Calculated properties

crystal & space group & case & functional & calculated energy gap [eV] & expt. \\
\hline
GaAl4N2As3 & I-4m2 & at 6 GPa & r2SCAN+D3(BJ) & 0.00 & - \\
ordered Mo0.75W0.25O3 & Cm & ε_biax = +3% in the (001) plane, all other strains zero & HSE06 & 3.39 & - \\
TaRbP2O8 & C2/m & uniaxial strain ε = +0.5% along [001] & PBEsol & 3.40 & - \\
B5AlN4P2 & R3 & -1% biaxial strain in the (0001) plane & PBE0 & 3.88 & - \\
Ga2Ca2O5 & Ima2 & under biaxial strain of -1% in the (001) plane & evGW0@r2SCAN & 4.71 & - \\
PbGaKS4 & I-4 & using the KGaSnS4 cell parameters & HSE06 & 2.87 & - \\
PbSrSSe & R3m & - & B1WC & 2.31 & - \\
Ti6C3S2 & C2/m & - & HSE06 & 0.00 & - \\
SnHgAg2SSe3 & Cm & - & LDA & 0.00 & - \\
RuMn & Imma & - & BEEF-vdW & 0.00 & - \\
Ba2Cu2Cd2Te5 & P1 & at 1.5 GPa & HSE06 & 1.55 & - \\
AlCu2Co2Ir & Imm2 & at p = 12 GPa & HSE06 & 0.00 & - \\
ordered Ga0.2In0.6Al0.2N & R3m & - & optPBE-vdW & 0.21 & - \\
OsAsP & P2/m & - & HSE06 & 1.16 & - \\
ZrSHCl & R3m & - & rVV10 & 2.08 & - \\
Sn2Ag2Ca3Sb4 & P-3m1 & - & HSE06 & 0.00 & - \\
ordered PbS0.5Se0.5 & P4/mmm & - & AM05 & 0.18 & PbS0.5Se0.5 (alloy, Fm-3m): band gap 0.33 eV (300 K) \\
N2O & Pnma & at 8 GPa & GLLB-SC & 8.17 & - \\
CrB-type NbB & Cmcm & under biaxial strain of +3% in the (010) plane & r2SCAN-L & 0.00 & unstrained NbB (B_f, Cmcm): band gap 0 eV (a metal, no gap) \\
Zn2MgSeTe2 & P3m1 & - & TPSSh & 1.37 & - \\
BiSc2LiO6 & R3 & under biaxial strain of -0.75% in the (0001) plane & HISS & 4.75 & - \\
ordered Mg0.25Hg0.75Se & Pc & uniaxial strain ε = +2% along [001] & HSE12s & 0.65 & - \\
InB3N2P2 & Pm & - & HSE06 & 0.00 & - \\
Ca5Bi2O2 & P4/mmm & +1.2% biaxial strain in the (001) plane & RS-DDH & 1.33 & - \\
SnZnNa2Se4 & I-42m & at p = 4 GPa & DD-RSH-CAM & 2.66 & - \\
Cu4CoNb & F-43m & under biaxial strain of -1.5% in the (001) plane & r2SCAN & 0.00 & - \\
ordered MgP0.5As1.5 & Cmc21 & - & GAM & 0.86 & - \\
Cr3Ta5 & P4/mmm & using the Ta5Mo3 cell parameters & HISS & 0.00 & - \\
AlRu6Ti5 & Immm & - & HSE06 & 0.00 & - \\
ordered Mg0.25Zn0.5Hg0.25Se & I-4 & - & TM & 1.11 & - \\
rutile MnO2 & - & under biaxial strain of +1.5% in the (001) plane & r2SCAN & 0.33 & unstrained MnO2 (β, P42/mnm): band gap 0.26 eV \\
In3LaY4O12 & P-1 & - & r2SCAN & 3.39 & - \\